Simulation summary

r2SCAN+SOC run on RbTlI2 [R3m] finished: formation energy from the elements = -1.29 eV per atom
optB88-vdW run on TaAu [Pmmn] (remark: doubtful: it includes the strain energy of another functional's geometry) finished: formation energy from the elements = -0.06 eV per atom
r2SCAN meta-GGA run on PtSi [Cmcm] finished: formation energy from the elements = -0.62 eV per atom; vs observed: PtSi (Pnma): formation enthalpy = -120 kJ/mol (298.15 K)
PET-MAD-S 1.6 (machine-learned potential) run on LiScAuTl [F-43m] finished: formation energy from the elements = -0.47 eV per atom
AM05 run on Cs6AgAuO2 [P-6m2] (remark: doubtful: it includes the strain energy of another functional's geometry) finished: formation energy from the elements = -0.62 eV per atom
PET-OMat-S (machine-learned potential) run on ordered Nb0.125Ta0.875 [P4/mmm] finished: formation energy from the elements = 0.00 eV per atom
SevenNet-0 (machine-learned potential) run on Ca6SnPbNF [F-43m] finished: formation energy from the elements = -1.24 eV per atom
RPA@r2SCAN run on Nb3Fe [Fm-3m] finished: formation energy from the elements = 0.01 eV per atom
OFR2 run on Ga4BP4Sb [R3m] finished: formation energy from the elements = -0.15 eV per atom
DFT-LDA run on SrBiSbSnO6 [R3] (remark: doubtful: it includes the strain energy of another functional's geometry) finished: formation energy from the elements = -2.00 eV per atom
DFT (PBEsol) run on Mg4GeSe3S2 [Cm] finished: formation energy from the elements = -1.11 eV per atom
DFT-LDA run on Mg2Y2LuIn [P-3m1] finished: formation energy from the elements = -0.27 eV per atom
HSE06 hybrid DFT run on ordered SnTe0.75Se0.25 [C2] finished: formation energy from the elements = -0.12 eV per atom
HSE06 hybrid DFT run on ordered ScSi0.5Ge0.5 [Amm2] finished: formation energy from the elements = -0.89 eV per atom
DFT (PBEsol) run on ordered Y2Se1.5S0.5Te [C2] finished: formation energy from the elements = -1.77 eV per atom
DFT-LDA run on Zn6HgSe3Te4 [R3m] (remark: doubtful: it includes the strain energy of another functional's geometry) finished: formation energy from the elements = -0.43 eV per atom
RPA@r2SCAN run on CrWN2 [Pmm2] finished: formation energy from the elements = -0.33 eV per atom
DFT (PBEsol) run on Ca2SiO4 [Fddd] finished: formation energy from the elements = -3.13 eV per atom; vs observed: Ca2SiO4 (phase not stated): formation enthalpy = -2307.5 kJ/mol (single crystal, 298 K)
DFT (PBEsol) run on Ca3La3As2PS3 [Cm] finished: formation energy from the elements = -1.80 eV per atom
BLYP run on RuSi4P4 [P1] finished: formation energy from the elements = -0.29 eV per atom
revTPSS run on TiNb2Sn [Ama2] (remark: doubtful: it includes the strain energy of another functional's geometry) finished: formation energy from the elements = -0.30 eV per atom
HSE06 hybrid DFT run on TiNb2Si6 [C222] (remark: doubtful: it includes the strain energy of another functional's geometry) finished: formation energy from the elements = -0.62 eV per atom
MS-B86bl run on stannite Cu2ZnGeS4 [I-42m] finished: formation energy from the elements = -0.35 eV per atom
MS1 run on TiWN2 [I4_1/amd] finished: formation energy from the elements = -0.69 eV per atom
r2SCAN meta-GGA run on Ti5Ru4Al [P4/mmm] finished: formation energy from the elements = -0.74 eV per atom
SevenNet-0 (machine-learned potential) run on Sr2NiGe [R3m] finished: formation energy from the elements = -0.43 eV per atom
WC run on ordered TaGe0.5Si1.5 [P4/nmm] (remark: doubtful: it includes the strain energy of another functional's geometry) finished: formation energy from the elements = -0.40 eV per atom
MS2 run on Fe4HfSi3 [P4/mmm] finished: formation energy from the elements = -0.47 eV per atom
DFT (PBEsol) run on Sr2CuGa3 [Pmm2] finished: formation energy from the elements = -0.38 eV per atom
HSE06 hybrid DFT run on MgCo6P4 [P-6m2] finished: formation energy from the elements = -0.38 eV per atom
BLYP run on BaLaCd2Zn2 [P-3m1] finished: formation energy from the elements = -0.40 eV per atom
DFT (PBEsol) run on ordered AlP0.5As0.25Sb0.25 [I-4] finished: formation energy from the elements = -0.40 eV per atom